Task: estimate the r2SCAN result for Nb2GeC MAX phase in P63/mmc.
Answer: formation energy per atom -0.63 eV per atom

Task: estimate the HSE06 result for PdZnZr4 in P4/mmm, #123 (remark: without LO-TO splitting).
Answer: highest optical phonon frequency at Γ 216 1/cm

Q: What does MACE-MPA-0 (machine-learned potential) give for Ba2Ca2OP2 in I4/mmm, #139?
A: The C44 is 23.78 GPa, the Poisson's ratio (Hill) is 0.223, the speed of sound (longitudinal, polycrystalline) is 4.670 km s⁻¹, the polycrystalline shear wave velocity is 2.788 km s⁻¹ and the θ_D from elastic constants is 309.7 K.

Experimentally, unstrained Se (P3121) has a band gap of 1.8 eV (0 K).
Task: estimate the rev-vdW-DF2 result for trigonal elemental selenium ((0001) biaxial strain, ε = +3%).
Answer: computed energy gap 0.70 eV

Task: estimate the optPBE-vdW result for MgSe2Zn in R3m, #160 ((0001) biaxial strain, ε = -1.5%).
Answer: atomic volume 24.9 Å3/atom

Task: estimate the rVV10 result for NbO6PbTa in Cm, #8.
Answer: m_h* (harmonic average over directions) 0.728 m₀

Q: What does OFR2 give for MgMnO2 in P4/mmm, #123 (remark: not the ground state)?
A: The density of electronic states g(E) within roughly 0.4 eV on either side of the Fermi level is 0.148 states/eV per atom, the spin polarisation of the electronic states near the Fermi level is 36.98 % and the maximum spin magnetic moment on a single atom is 4.406 μB.

Q: What does AM05 give for Pb2Se3Sr in P-3m1, #164?
A: The m_h* (harmonic average over directions) is 0.247 m₀.

Q: What does rev-vdW-DF2 give for AlCoRuZr in F-43m, #216?
A: The density of electronic states g(E) within roughly 0.2 eV on either side of the Fermi level is 0.161 states/eV per atom and the average Fermi velocity is 3.377 10⁵ m/s.

Q: What does HSE06 give for B3GaP4 in P3m1, #156 (remark: doubtful)?
A: The computed energy gap is 0.39 eV.

Task: estimate the PET-MAD-S 1.6 (machine-learned potential) result for Cs2InSb in Amm2.
Answer: Hill-averaged shear modulus G_H 6.86 GPa, Young's modulus E in the Hill approximation 17.31 GPa, Poisson's ratio (Hill) 0.261, speed of sound (longitudinal, polycrystalline) 2.213 km s⁻¹, polycrystalline shear wave velocity 1.258 km s⁻¹ and θ_D from elastic constants 114.5 K

Task: estimate the PET-MAD-S 1.6 (machine-learned potential) result for MgZn2SSe2 in Cmc21.
Answer: formation energy per atom -1.12 eV per atom

Task: estimate the r2SCAN+rVV10 result for YSc3As3S in Amm2 (remark: doubtful: it includes the strain energy of another functional's geometry).
Answer: mixing enthalpy with respect to Cmmm Sc4As3S and Cmmm Y4As3S 12.13 meV atom⁻¹

Task: estimate the r2SCAN+D3(BJ)-ATM result for Ca6SeTe5 in C2/m, #12.
Answer: atomic volume 30.8 Å3/atom

Q: What does DD-RSH-CAM give for BeCd2MgSe4 in Pm, #6 (cell parameters taken from MgCd2BeS4)?
A: The computed minimum direct energy gap is 3.182 eV.

Q: What does PBEsol give for AsB4P2Sb in Pmm2, #25?
A: The speed of sound (longitudinal, polycrystalline) is 8.181 km s⁻¹, the polycrystalline shear wave velocity is 5.213 km s⁻¹ and the θ_D from elastic constants is 716.7 K.

Task: estimate the r2SCAN+SOC result for Cu3Ir3V2 in P-6m2, #187.
Answer: density of electronic states g(E) within roughly 0.2 eV on either side of the Fermi level 0.605 states/eV per atom

Task: estimate the PET-MAD-S 1.6 (machine-learned potential) result for Au3Cs3I3KRb2 in Cm, #8.
Answer: Hill-averaged shear modulus G_H 5.34 GPa, Young's modulus E in the Hill approximation 13.50 GPa, Poisson's ratio (Hill) 0.265, speed of sound (longitudinal, polycrystalline) 1.914 km s⁻¹, polycrystalline shear wave velocity 1.082 km s⁻¹ and θ_D from elastic constants 98.58 K

Task: estimate the BEEF-vdW result for GeHfIrLi in F-43m, #216.
Answer: average electron effective mass 0.34 m₀

Task: estimate the HSE12s result for B2PSb in C2/m, #12.
Answer: atomic volume 12.6 Å3/atom

Task: estimate the r2SCAN result for Te2SeSO8 in Cm (+3% biaxial strain in the (010) plane).
Answer: ε_⊥ (normal to the (010) plane) -0.245 %

Task: estimate the PBEsol result for cubic rhenium(VI) oxide in Pm-3m, #221 (P = 6 GPa).
Answer: softest optical mode frequency at q = 0 (negative if unstable) 371.2 1/cm

Task: estimate the mBEEF result for InN3Sc2 in P-3m1, #164 (P = 4 GPa).
Answer: atomic volume 11.7 Å3/atom

Q: What does LDA give for Ge2MgSrZn2 in P-3m1, #164 ((0001) biaxial strain, ε = -0.8%)?
A: The density of electronic states g(E) within roughly 0.2 eV on either side of the Fermi level is 0.173 states/eV per atom.

Task: estimate the MACE-MPA-0 (machine-learned potential) result for AsNi2 in Fm-3m, #225.
Answer: softest optical mode frequency at q = 0 (negative if unstable) 176.8 1/cm

Q: What does MS-B86bl give for Pb2Si3C3 in Pm?
A: The density of electronic states g(E) within roughly 0.2 eV on either side of the Fermi level is 0.272 states/eV per atom.

Q: What does HSE06 give for Zn5S2SeTe2 in Cm?
A: The computed energy gap is 2.06 eV.

Task: estimate the r2SCAN result for Cd4Se5Sn in I4/mmm, #139.
Answer: atomic volume 23.8 Å3/atom

Task: estimate the r2SCAN result for B3N2P in C222, #21 (P = 1.5 GPa).
Answer: cell parameter a 3.957 Å, unit cell dimension b 11.82 Å, unit cell dimension c 3.955 Å, calculated density 3.283 g cm⁻³, mean nearest-neighbour (NN) spacing 1.674 Å and minimum first-shell distance around B 1.628 Å

Measurements on YZn (Pm-3m) find a volume of 22.56 Å³/atom (diffraction).
Q: What does HSE06 give for YZn in Cmcm, #63?
A: The atomic volume is 24.0 Å3/atom.

Task: estimate the MACE-MPA-0 (machine-learned potential) result for BaCa2OP2Sr in I4mm, #107 (-0.5% uniaxial strain parallel to [001]).
Answer: energy difference ΔE with respect to the unstrained lattice 0.187 meV atom⁻¹ and uniaxial tensile stress (negative in compression) -0.489 GPa

Q: What does r2SCAN+D3(BJ) give for As3B4P in Cm, #8 (remark: doubtful: it includes the strain energy of another functional's geometry)?
A: The formation energy per atom is -0.19 eV per atom.